Simulation summary

- cotunnite (lead dichloride): DFT-HSE06 calculated smallest direct band-gap energy Eg,dir 4.99 eV [experiment: band gap 4.86 eV (orthorhombic, 5 K, from n=1 and n=2 excitons, assumed hydrogenic, exciton series)]
- B2 caesium auride, based on the r2SCAN crystal structure: G0W0 from r²SCAN calculated smallest direct band-gap energy Eg,dir 3.09 eV
- BaV2O5(SeO3) (Pnma), on the r2SCAN structure: GLLB-SC calculated smallest direct band-gap energy Eg,dir 3.22 eV [experiment: band gap 2.13 eV (powder, UV-vis diffuse reflectance)]
- CsBiGeS4 (P21/c), on the r2SCAN+rVV10 structure: G0W0 from PBE calculated smallest direct band-gap energy Eg,dir 2.93 eV
- matlockite-type bismuthyl iodide: r²SCAN0 calculated smallest direct band-gap energy Eg,dir 3.58 eV [experiment: smallest direct gap 1.94 eV (298 K, optical absorption)]
- marcasite-type RuP2 (Pnnm): BEEF-vdW calculated smallest direct band-gap energy Eg,dir 0.96 eV
- orthorhombic diarsenic pentoxide: HSE06+D3 calculated smallest direct band-gap energy Eg,dir 4.03 eV
- Na₂CdSnS₄ (C2): HSEsol calculated smallest direct band-gap energy Eg,dir 3.00 eV
- B2 caesium iodide, structure relaxed with r2SCAN+rVV10: DD-r²SCANH with spin-orbit coupling calculated smallest direct band-gap energy Eg,dir 6.13 eV [experiment: band gap 6.2 eV]
- sodium indate (NaInO₂) (R3̄m), based on the r2SCAN crystal structure: QSGW calculated smallest direct band-gap energy Eg,dir 5.70 eV [experiment: band gap 3.9 eV (powder)]
- chalcopyrite cadmium silicon diarsenide (I4̄2d): DFT-HSE06 calculated smallest direct band-gap energy Eg,dir 1.47 eV [experiment: band gap 1.55 eV]
- Sr₄V₂O₄(Se₂O₅)(SeO₃)₄ (Fdd2), based on the r2SCAN crystal structure: r²SCAN0 calculated smallest direct band-gap energy Eg,dir 5.10 eV [experiment: band gap 2.66 eV (powder, UV-vis diffuse reflectance)]
- jeppeite (potassium hexatitanate), based on the r2SCAN crystal structure: DD-r²SCANH calculated smallest direct band-gap energy Eg,dir 5.24 eV [experiment: band gap 3.5 eV (powder)]
- Li₂In₂SiSe₆ (Cc): LAK calculated smallest direct band-gap energy Eg,dir 2.17 eV [experiment: band gap 2.54 eV (powder)]
- vanadium(III) oxide chloride (VOCl) (Pmmn): PBE0 calculated smallest direct band-gap energy Eg,dir 3.91 eV [experiment: band gap 2.1 eV]
- wurtzite ZnS (P63mc): SCAN calculated smallest direct band-gap energy Eg,dir 2.76 eV [experiment: band gap 3.91 eV (2H, 2 K, gap at Gamma)]
- α-trilithium borate: revPBE calculated smallest direct band-gap energy Eg,dir 5.18 eV
- KAg2PS4 (I-42m), on the r2SCAN structure: B3LYP calculated smallest direct band-gap energy Eg,dir 3.24 eV
- Nb₃Se₅Cl₇ (P2₁/m): r²SCANh calculated smallest direct band-gap energy Eg,dir 2.10 eV [experiment: band gap 1.49 eV (monoclinic, 300 K)]
- potassium metasilicate (K₂SiO₃) (P2₁/c): revTPSS calculated smallest direct band-gap energy Eg,dir 4.19 eV
- bismuthinite (bismuth trisulfide) (Pnma): PBE0 calculated smallest direct band-gap energy Eg,dir 2.74 eV [experiment: Bi2S3 (Pnma): smallest direct gap 1.7 eV (electrodeposited film)]
- half-Heusler HfCoSb: rVV10 calculated smallest direct band-gap energy Eg,dir 1.81 eV
- rock-salt CsF (Fm-3m): BEEF-vdW calculated smallest direct band-gap energy Eg,dir 5.54 eV
- cobalt(II) niobate (CoNb₂O₆) (Pbcn): DFT-r2SCAN calculated smallest direct band-gap energy Eg,dir 1.47 eV